With r2SCAN-L, we obtain for fluorite-type strontium chloride (Fm-3m) (remark: without LO-TO splitting) a highest zone-center phonon of 183 cm-1.
Calculations on Li3NiCoMnO6 (C2) with vdW-DF3-opt2 (remark: without LO-TO splitting) yield a highest zone-center phonon of 577 cm-1.
Experiment gives CuO (C2/c) a highest zone-centre phonon of 625 cm⁻¹ (monoclinic (tenorite), powder, 300 K, Raman spectroscopy). With r2SCAN+D4, we obtain for tenorite (cupric oxide) (remark: without LO-TO splitting) a highest zone-center phonon of 621 cm-1.
In the lab, HgTe (zinc blende, F-43m) shows a highest zone-centre phonon of 116 cm⁻¹ (film, 1.5 K, resonant Raman scattering). With vdW-DF2, we obtain for cubic mercury telluride (F-43m) (remark: without LO-TO splitting) a highest zone-center phonon of 82 cm-1.
Experiment gives CsI (Pm-3m) a highest zone-centre phonon of 63.71 cm⁻¹ (measured phonon dispersion). Calculations on CsCl-type cesium iodide (Pm-3m) with PET-MAD, harmonic, on a structure that the potential relaxed and DFT didn't (remark: without LO-TO splitting) yield a highest zone-center phonon of 59 cm-1.
Experimentally, Ag2WO4 (Fd-3m) has a highest zone-centre phonon of 912 cm⁻¹ (powder, micro-Raman). With optB88-vdW, we obtain for silver(I) tungstate (Pnn2) (remark: without LO-TO splitting) a highest zone-center phonon of 853 cm-1.
With AM05, we obtain for AlTi<sub>2</sub>C MAX phase (P6<sub>3</sub>/mmc) (remark: without LO-TO splitting) a highest zone-center phonon of 668 cm-1.
When SnTe (Fm-3m) is measured, the zone-centre TO phonon is 3.2 meV (rock salt, 4 K). With PET-OMAD, harmonic, on a structure that the potential relaxed and DFT didn't, we obtain for rock-salt SnTe (Fm-3m) (remark: without LO-TO splitting) a highest zone-center phonon of 32 cm-1.